Computed values

Task: estimate the DFT-r2SCAN result for orthorhombic Mn3Sn2 (Pnma).
Answer: density of states N(E) averaged over approximately E_F ± 0.4 eV 0.615 states/eV per atom, electron spin polarization in an energy window around E_F -32.10 % and maximum site-projected spin moment 3.323 μ_B
Experiment gives it an ordered moment of 2.3 μB (powder, for Mn, neutron diffraction at low temperature).

Task: estimate the DFT (LDA) result for monoclinic MoWPt4Si6 (Pm).
Answer: density of states N(E) averaged over approximately E_F ± 0.4 eV 0.222 states/eV per atom

Task: estimate the SOGGA11 result for orthorhombic AuIn2 (Pnma) ((010) biaxial strain, ε = +1%) (remark: doubtful).
Answer: density of states N(E) averaged over approximately E_F ± 0.4 eV 0.376 states/eV per atom

Task: estimate the rev-vdW-DF2 result for orthorhombic V2SSe3 (Pmn21) ((001) biaxial strain, ε = -1.5%) (remark: doubtful: the average over energy may be far from the value at the Fermi level itself, and can even change the other way).
Answer: density of states N(E) averaged over approximately E_F ± 0.4 eV 0.654 states/eV per atom

Task: estimate the TM result for Cr2TaMoC4 (Pmm2) (Pmm2 order with 67% unlike pairs).
Answer: density of states N(E) averaged over approximately E_F ± 0.4 eV 0.444 states/eV per atom

Q: What does DFT-PBEsol give for monoclinic TaVSi6C8 (Pm) ([100] axis strained uniaxially by -3%)?
A: The density of states N(E) averaged over approximately E_F ± 0.4 eV is 0.245 states/eV per atom, the electron spin polarization in an energy window around E_F is 2.07 %, the maximum site-projected spin moment is 0.447 μ_B, the strain energy per atom is 12.67 meV atom⁻¹ and the uniaxial tensile stress (negative in compression) is -11.84 GPa.

Task: estimate the vdW-DF3-opt1 result for hexagonal Ta2WMoSe8 (P-6m2).
Answer: density of states N(E) averaged over approximately E_F ± 0.4 eV 0.375 states/eV per atom

Task: estimate the rev-vdW-DF2 result for monoclinic SbTeSe4 (C2/m) (R-3m atomic arrangement).
Answer: density of states N(E) averaged over approximately E_F ± 0.4 eV 0.343 states/eV per atom and energy relative to the C2/c ordering 0.353 meV atom⁻¹